At the PBE+rVV10L level, Cd4MgZn3Te8 in I-4m2 (remark: doubtful: it includes the strain energy of another functional's geometry) shows a CdZnTe2–CdMgTe2 mixing energy (P-4m2 endmembers as reference) of 3.109 meV/atom.
At the MEAM (force field) level, FeCo3 in P4/mmm shows a cell volume per atom of 11.3 Å³/atom.
At the PBE+D3(BJ) level, zinc-blende CdSe in F-43m (remark: doubtful: it includes the strain energy of another functional's geometry) shows a formation energy of -0.54 eV/atom. When CdSe (P63mc) is measured, the formation enthalpy is -136 kJ/mol.
According to CHGNet 0.3.0 (machine-learned potential), V2In2O3S3 in C2 has a compression modulus of 58 GPa.
According to PBE0@PBE, a sheet of HfSSe in P3m1 (5 layers) (remark: doubtful: the k-mesh, or the interpolation on it, may be too coarse) has a theoretical Eg (direct) of 3.122 eV.
At the DFT-PBE level, MgScGaO4 in R3m shows a compression modulus of 156 GPa.
According to DFT-PBEsol, BaSrRuO4 in I4mm has a cell volume per atom of 14.4 Å³/atom.
At the EAM (force field) level, NiPdCo2 in Pmmm (remark: without LO-TO splitting) shows an ω_max(Γ) of 283 1/cm.
According to SevenNet-0+D3(BJ) (machine-learned potential), Cs2HF in R-3m has a formation energy of -1.45 eV/atom.
According to DFT-PBEsol, zinc metastannate in C2/m has a length of lattice vector a of 11.13 Å, a unit-cell edge length b of 3.219 Å, a lattice parameter c of 8.184 Å, a crystallographic density Dx of 5.709 g cm⁻³, a ⟨dNN⟩ of 1.982 Å and a cell angle beta (conventional cell) of 112.9 degrees.
At the PW91 level, a tetragonal rutile tin dioxide(100) slab (9.6 Å film) shows an IP of 7.80 eV. When SnO2 (P42/mnm) is measured, the ionisation energy is 7.9 eV.
According to LAK, a neutral Ca vacancy in CaCl2 in Fm-3m (24-atom cell) (remark: doubtful: the moment doesn't fit the electron count, so bands are partly filled on this k-mesh) has a theoretical largest Eg near the Fermi energy of 5.325 eV and a theoretical ε(lowest unoccupied) − ε(highest occupied) of 0.000 eV. When undoped CaCl2 (Pnnm) is measured, the band gap is 10.5 eV (single crystal, XPS and quantum yield).
According to DFT-PBEsol, a CdAgSb(110) slab in F-43m (11.6 Å film) has a N(E) within ~0.2 eV of EF of 0.371 states/eV per atom.
According to HSE06@PBE, AuLiI4 in P2_1/c has a theoretical Eg (direct) of 1.164 eV.
According to LAK, neutral carbon in an interstitial position in yttrium hexaboride in Pm-3m (28-atom cell) has a N(E) within ~0.4 eV of EF of 0.093 states/eV per atom.
According to PET-OMAD-S (machine-learned potential), ordered Sn0.25Ge0.75 in Fmm2 has a cell volume per atom of 27.1 Å³/atom.
According to SevenNet-l3i5 (machine-learned potential), an ordered Ga0.5Al0.5As(100) slab in Pmn2_1 (4.0 Å film) has a surface energy σ of 0.51 J/m^2.
At the hybrid DFT (HSE06) level, a tin substitutional on zinc (site 1 of 6) in ordered Mg0.25Zn0.75O in P3m1 (4.17% Sn) shows a theoretical largest Eg near the Fermi energy of 1.436 eV and a theoretical ε(lowest unoccupied) − ε(highest occupied) of 0.711 eV. In the lab, Mg0.25Zn0.75O (alloy, P63mc) shows a band gap of 3.83 eV (film, optical absorption).
According to PET-OMAD-S (machine-learned potential), the (11-20) surface of ReRu in R-3m (5.4 Å film) has a surface energy σ of 3.24 J/m^2.
According to DFT-PBEsol, a (111) film of Fe (about 12 Å thick, with V for the outermost Fe) (remark: doubtful) has a ⟨dNN⟩ of 2.355 Å, a thickness excluding van der Waals radii of 11.06 Å and a shortest interatomic distance between a substituted site and the remainder of the film of 2.256 Å.
According to DFT-PBEsol, a CuIr2(101) slab in I4/mcm (8.8 Å film) has a ⟨dNN⟩ of 2.472 Å, a separation of the film's two opposite outermost atomic planes of 8.324 Å and a minimum atomic pair distance r_min of 2.397 Å.
According to PBEsol+D3(BJ), Sr4AlGa3Ge4 in P-6m2 (remark: doubtful: it includes the strain energy of another functional's geometry) has a formation energy of -0.57 eV/atom.
According to DFT (LDA), Al2GaLuO6 in R3 has a crystallographic density Dx of 6.762 g cm⁻³, a ⟨dNN⟩ of 1.914 Å, a length of lattice vector a of 5.036 Å, a lattice parameter c of 13.24 Å, an average bond length from Lu to its 6 closest atoms of 2.206 Å and an average bond length from Ga to its 6 closest atoms of 1.984 Å.
At the hybrid DFT (HSE06) level, NaAg2Cu3Cl6 in P31m shows a theoretical energy band gap of 2.35 eV.